{"formula": "ordered Cd0.6Hg0.2Zn0.2Te", "sg": "Cm, no. 8", "xc": "Stillinger-Weber (force field)", "shear modulus (Hill average) [GPa]": 18.80, "Young's modulus (Hill average) [GPa]": 49.45}
{"formula": "InGa3Sb2As2", "sg": "Amm2", "xc": "DFT-PBE", "remark": "doubtful", "shear modulus (Hill average) [GPa]": 27.22, "Young's modulus (Hill average) [GPa]": 68.96, "Poisson's ratio (Hill average)": 0.267, "Vickers hardness (empirical estimate) [GPa]": 4.110, "longitudinal speed of sound in a polycrystal [km/s]": 4.036, "transverse speed of sound in a polycrystal [km/s]": 2.276}
{"formula": "ordered Cd0.6Zn0.1Hg0.3Se0.2Te0.8", "sg": "C2, no. 5", "xc": "SevenNet-0 (machine-learned potential)", "shear modulus (Hill average) [GPa]": 10.32, "Young's modulus (Hill average) [GPa]": 28.27, "highest zone-centre vibration of the computed cell [cm⁻¹]": 159.5, "energy of mixing from Cd3Hg2SeTe4 and Cd3Zn2SeTe4 in the I-4m2 structure [meV/atom]": 0.489, "Poisson's ratio (Hill average)": 0.370, "longitudinal speed of sound in a polycrystal [km/s]": 2.869}
{"formula": "ordered Sc0.25In0.75N", "sg": "Pm-3m, no. 221", "xc": "DFT-PBEsol", "shear modulus (Hill average) [GPa]": 108.6, "Young's modulus (Hill average) [GPa]": 272.5, "energy of mixing from ScN and InN in the Fm-3m structure [meV/atom]": 58.35, "Poisson's ratio (Hill average)": 0.255, "longitudinal speed of sound in a polycrystal [km/s]": 6.612, "transverse speed of sound in a polycrystal [km/s]": 3.792}
{"formula": "ordered Hf0.5Ti0.5NBr0.5Cl0.5", "sg": "Pm, no. 6", "xc": "SevenNet-0+D3(BJ) (machine-learned potential)", "shear modulus (Hill average) [GPa]": 24.81, "Young's modulus (Hill average) [GPa]": 61.82, "highest zone-centre vibration of the computed cell [cm⁻¹]": 698.6, "energy of mixing from HfTiN2Cl2 and HfTiN2Br2 in the P21/m structure [meV/atom]": 1.799, "Poisson's ratio (Hill average)": 0.246}
{"formula": "MgSiO3", "sg": "C2/m, no. 12", "xc": "SevenNet-0 (machine-learned potential)", "shear modulus (Hill average) [GPa]": 72.92, "Young's modulus (Hill average) [GPa]": 178.0, "highest zone-centre vibration of the computed cell [cm⁻¹]": 1007, "Poisson's ratio (Hill average)": 0.221, "longitudinal speed of sound in a polycrystal [km/s]": 7.955, "transverse speed of sound in a polycrystal [km/s]": 4.763, "lab value": "MgSiO3 (Pnma): longitudinal speed of sound 11.03 km/s (isotropic average of Brillouin elastic constants); MgSiO3 (bridgmanite, Pnma): transverse speed of sound 6.69 km/s; MgSiO3 (orthorhombic): Poisson's ratio 0.216 (single crystal, 298 K, Hill average from single-crystal elastic constants, Brillouin scattering); MgSiO3 (perovskite, Pnma): shear modulus 184 GPa (isotropic aggregate value); MgSiO3 (phase not stated): Young's modulus 90 GPa (ceramic)"}
{"formula": "TiTaGe2Si2", "sg": "F222, no. 22", "xc": "SevenNet-l3i5 (machine-learned potential)", "shear modulus (Hill average) [GPa]": 78.14, "Young's modulus (Hill average) [GPa]": 200.3, "Poisson's ratio (Hill average)": 0.281, "longitudinal speed of sound in a polycrystal [km/s]": 5.778, "transverse speed of sound in a polycrystal [km/s]": 3.187, "elastic Debye temperature [K]": 424.3}
{"formula": "BiSb3Se2Te4", "sg": "Cm, no. 8", "xc": "MACE-MPA-0 (machine-learned potential)", "shear modulus (Hill average) [GPa]": 10.01, "Young's modulus (Hill average) [GPa]": 25.31, "Poisson's ratio (Hill average)": 0.264, "longitudinal speed of sound in a polycrystal [km/s]": 2.251, "transverse speed of sound in a polycrystal [km/s]": 1.274, "elastic Debye temperature [K]": 130.9}